Simulation summary

r2SCAN+U predicts that Cr5V3O16 (chromium vanadium oxide) (space group P1, triclinic) has a volume per atom of 10 Å3/atom. DFT-PBE gives lithium orthotantalate (space group Pmn2_1, orthorhombic) a calculated density of 4.74 g/cc and a cohesive energy Ec of 5.68 eV/atom. DFT-PBE predicts that CuMnSI (space group P4/nmm, tetragonal) has a volume per atom of 27 Å3/atom. r2SCAN+rVV10 predicts that ordered ZrSe2.25S0.75 (space group Pm, monoclinic) has a net spin moment of 0.0 μB/atom. r2SCAN+D4 gives ordered BiSbTe1.5Se1.5 (space group R-3m, rhombohedral) a net spin moment of 0.0 μB/atom. the Wannier-Mott model (on r2SCAN's masses and permittivity) gives Na2SrSe2 (sodium strontium selenide) (space group P-3m1, trigonal) (remark: by the Wannier-Mott model) a calculated binding energy of the exciton associated with the optical gap of 0.16 eV. DFT (r2SCAN) gives intermetallic Os2MnGa (space group Fm-3m, cubic) a ΔEf of -0.1 eV/atom. DFT (r2SCAN) predicts that potassium hexafluoroiodate (space group R-3, rhombohedral) has a net spin moment of 0.0 μB/atom. DFT (r2SCAN) gives LiZrIrSn (space group F-43m) a ΔEf of -0.9 eV/atom. DFT (r2SCAN) gives La2Co2GaSi (lanthanum cobalt gallium silicide) (space group P4mm, tetragonal) a net spin moment of 0.0 μB/atom. DFT (r2SCAN) gives Mn5Fe4Si3 (manganese iron silicide) (space group P-3m1, trigonal) a maximum local magnetic moment of 2.96 μB, a spontaneous magnetization of 0.60 T and a Fermi-level spin polarization magnitude of 100 %. a test of r2SCAN's magnetic order (no splitting calculated) gives NaBiCu2O4 (sodium bismuth copper oxide) (space group P4/nmm, tetragonal) a mean altermagnetic spin-splitting energy calculated with the HSE06 hybrid functional of 0.000 eV. DFT-PBE gives LiCrBO4 (space group I-4) a maximum local magnetic moment of 1.48 μB, a spontaneous magnetization of 0.00 T and an energy gain of the FM state over the most stable alternative spin configuration of -1 meV per magnetic atom. DFT (r2SCAN) predicts that La9Ni2Sb3As6 (space group P-3m1, trigonal) has a shear modulus of elasticity of 39 GPa and a modulus of elasticity of 100 GPa. r2SCAN+U gives Sr2CrTcO6 (space group Cmc21) a calculated density of 5.61 g/cc, an E_compound − E_competing phases of 64 meV atom⁻¹ and a total density of states (TDOS) at EF of 0.37 per eV per atom. DFT-PBE predicts that Cd2Mn3O8 (space group C2/m) has a volume per atom of 12 Å3/atom. In the lab, it shows a volume of 11.22 Å³/atom (diffraction). DFT (r2SCAN) predicts that the (100) surface of PtCu3 (space group Pm-3m) has a surface energy of 1.9 J m⁻². DFT (r2SCAN) predicts that intermetallic TaCoRhAl (space group F-43m, cubic) has a calculated density of 10.86 g/cc, an E_compound − E_competing phases of 42 meV atom⁻¹, a cohesive energy Ec of 6.07 eV/atom and a total density of states (TDOS) at EF of 0.15 per eV per atom. DFT (r2SCAN) gives Cs2V2HBr5 (space group Ama2) a net spin moment of 0.0 μB/atom. DFT (r2SCAN) gives GdAuCd (space group P-62m) a calculated density of 11.20 g/cc, an E_compound − E_competing phases of -49 meV atom⁻¹, a cohesive energy Ec of 3.53 eV/atom and a total density of states (TDOS) at EF of 0.62 per eV per atom. r2SCAN+rVV10 gives CaNi2GaO6 (calcium nickel gallium oxide) (space group C2, monoclinic) a volume per atom of 11 Å3/atom. AFQMC on the volume (with the RPA's size correction and r2SCAN's curve) gives CaGeN2 (space group I-42d, tetragonal) an AFQMC equilibrium volume of 13.18 Å3/atom and a bulk modulus K calculated with AFQMC of 111 GPa. DFT-PBE predicts that Na3Co4S8 (sodium cobalt sulfide) (space group P-3m1, trigonal) has a S-p fraction of N(EF) of 48 %. DFT-PBE gives NiCoSe2 (nickel cobalt selenide) (space group P-3m1, trigonal) a ΔEf of -0.2 eV/atom.